formula  space group  case  functional  remark  mean atomic volume [Å3/atom]  experimental value
orthorhombic PdS2  -  -1% isotropic strain within the (001) plane  rev-vdW-DF2  -  19  unstrained PdS2 (Pbca): volume = 18.99 Å³/atom (diffraction)
BiBr3  C2/m  -  PBE+D3(BJ)  -  36  volume = 36.37 Å³/atom (diffraction)
tetragonal perovskite BaTiO3  -  -  PBEsol  -  13  volume = 12.81 Å³/atom (298 K, diffraction)
MoCrSi2  P21  -  r2SCAN  -  13  -
monoclinic Ga3AlAs4  Cm  -0.5% isotropic strain within the (001) plane  GFN1-xTB (tight binding)  -  23  -
orthorhombic Ge4Si  Imma  +1.5% isotropic strain within the (001) plane  GFN1-xTB (tight binding)  -  24  -
rutile HfO2  -  -  rSCAN  -  12  HfO2 (P21/c): volume = 11.53 Å³/atom (diffraction)
lautite (CuAsS)  Pnma  +0.5% isotropic strain within the (010) plane  PBE  -  20  unstrained CuAsS (Pnma): volume = 19.37 Å³/atom (diffraction)
rhombohedral TiMo3  R-3m  -  MACE-MPA-0 (machine-learned potential)  -  16  -
orthorhombic Ga2AsCl  Pmn21  -  rev-vdW-DF2  -  22  -
zinc-blende HgSe  F-43m  -0.75% biaxial strain in the (001) plane  Stillinger-Weber (force field)  -  28  unstrained HgSe (F-43m): volume = 28.15 Å³/atom (diffraction)
CrWN2  P-3m1  -2% uniaxial strain along [0001]  PBE  doubtful  9  -
hexagonal GaTe  P63/mmc  -  LDA  -  29  GaTe (C2/m): volume = 29.94 Å³/atom (diffraction)
hexagonal NbTaSe2Te2  P-6m2  under 3 GPa  PBE+D3(BJ)  -  22  -
VSnS4  P2/m  -  PBE+D3(BJ)  not the ground state  19  -
Ga2ScN3  P63mc  -  PBE  -  13  -